DFT results

Crystal; Space group; System; Functional; Result; experiment
CaLi2SiO4; I-42m, No. 121; -; HSE06; volume 10.3 Å³ per atom; volume 10.33 Å³/atom (diffraction)
RhZr2; I4/mmm, No. 139; (110)-oriented surface; r2SCAN; adsorption energy of H by r2SCAN -0.932 eV; -
Sc5Se2; C2/c, No. 15; -; r2SCAN; magnetic moment 0.00 μB per atom; -
AgCd2GaS4; P2; neutral Ag vacancy; r2SCAN; change of the net moment by a vacancy 0.00 μB; -
cubic Laves phase Pd2Sr; Fd-3m, No. 227; (211)-oriented surface; r2SCAN; surface energy 1.09 J/m²; -
ordered AlSb0.75As0.25; I-42m, No. 121; -; HSE06; "theoretical least direct gap 1.67 eV; theoretical band gap with spin-orbit coupling 1.47 eV"; -
Ag3Cu3P2S8; P1; -; r2SCAN; "binding energy of a hydrogen-like acceptor 142.7 meV; orbital radius of a hydrogen-like acceptor 5.3 Å; binding energy of a hydrogen-like donor 38.7 meV; orbital radius of a hydrogen-like donor 19.5 Å; static permittivity that screens a point charge 9.5"; -
La4Ge5Si2; P2/m; (100) surface; r2SCAN; surface energy 0.69 J/m²; -
Ti2Mg4C; P-3m1, No. 164; (0001)-oriented surface; r2SCAN; work function 4.06 eV; -
Co6FeMn5; Cmmm, No. 65; (132)-oriented surface; r2SCAN; work function 4.50 eV; -
Al9Pd2La3; Immm, No. 71; -; r2SCAN; bulk modulus 80 GPa; -
Li2ZnSi; P63/mmc; -; r2SCAN; "density 2.85 g/cm³; energy above competing phases -46 meV/atom; cohesive energy 2.64 eV/atom; states at Fermi level 0.09 per eV per atom"; -
SnHgTl2Se4; I-42m, No. 121; -; r2SCAN+rVV10; "shear modulus 15 GPa; Young's modulus 38 GPa"; -
TiGeTe4; Cmc21, No. 36; -; rev-vdW-DF2; "density 6.24 g/cm³; energy above competing phases 16 meV/atom"; -
ordered MgTe0.25Se0.75; Pmn21, No. 31; -; r2SCAN; "shear modulus 16 GPa; Young's modulus 43 GPa"; -
R-Nb2O5; C2/m; -; HSE06; volume 13.9 Å³ per atom; volume 14.64 Å³/atom (diffraction)